Simulation summary

Compound & Symmetry & System & Theory & Remark & Result & experiment \\
\hline
ordered Ge0.25Sn0.75O & Cm & - & rev-vdW-DF2 & - & CBM effective mass 0.35 m_0 & - \\
ordered Hf0.5Zr0.5N & P-6m2 & P-6m2 configuration, 50% heteroatomic pairs & PBEsol & - & computed energy gap 0.00 eV & - \\
BiSbTe3 & C2/m & - & r2SCAN+rVV10 & doubtful: it includes the strain energy of another functional's geometry & formation energy per atom -0.13 eV atom⁻¹ & - \\
ordered Sn0.25Si0.75O2 & Pmm2 & - & r2SCAN & - & formation energy per atom -2.48 eV atom⁻¹ & - \\
Cd4HfSnO8 & P2/m & -0.5% (010) biaxial strain & mBJ & - & computed minimum vertical band gap 2.707 eV & - \\
anatase-type ZrO2 & - & - & PBE0 & - & computed minimum vertical band gap 6.499 eV & ZrO2 (monoclinic, P21/c): smallest direct gap 5.3 eV (electron energy loss spectroscopy) \\
Hf2TiSe6 & P-3m1 & - & LDA & doubtful & average DOS within approximately ±0.2 eV of the Fermi level 0.157 states/eV per atom & - \\
NaBaZrBiO6 & P4/nmm & uniaxial strain ε = -0.5% along [110] & r2SCAN & doubtful & orientationally averaged effective hole mass (harmonic average) 1.438 m_0 & - \\
TaMo2B6 & P6/mmm & [11-20]–[1-100] shear strain: +3% & PBEsol & - & average DOS within approximately ±0.2 eV of the Fermi level 0.478 states/eV per atom; stress in shear 6.420 GPa & - \\
RuIn3 & P42/mnm & uniaxial [001] strain of +3%, laterally clamped & PBEsol & - & strain energy E_s 7.203 meV/atom; stress along the uniaxial loading direction (positive for tension) 3.475 GPa & - \\
PbGe3Se2Te2 & C2/m & - & MACE-MPA-0 (machine-learned potential) & - & G_Hill 22.38 GPa; aggregate Young's modulus Y (VRH) 55.84 GPa; ν (Hill average) 0.247; isotropic aggregate V_P 3.209 km/s; polycrystalline shear wave velocity 1.859 km/s; Debye temperature from elastic wave velocities 205.1 K & - \\
CuInClBr & Amm2 & - & optB88-vdW & - & V/N 25.6 Å^3/atom & - \\
MnNiP2S6 & C2 & +1.2% (001) biaxial strain & rev-vdW-DF2 & - & distance from S to its farthest first-shell neighbor 2.056 Å; strain perpendicular to the (001) plane -0.529 % & - \\
ordered Sn0.5Si0.5Pb4 & Cm & - & PBEsol & - & average DOS within approximately ±0.2 eV of the Fermi level 0.240 states/eV per atom & - \\
Co3Ag3Sb2 & P4mm & - & r2SCAN & - & total magnetic moment per atom 0.60 μ_B/atom & - \\
ordered Hg0.2Zn0.8Te & I-4 & - & PBE & - & CBM effective mass 0.06 m_0 & - \\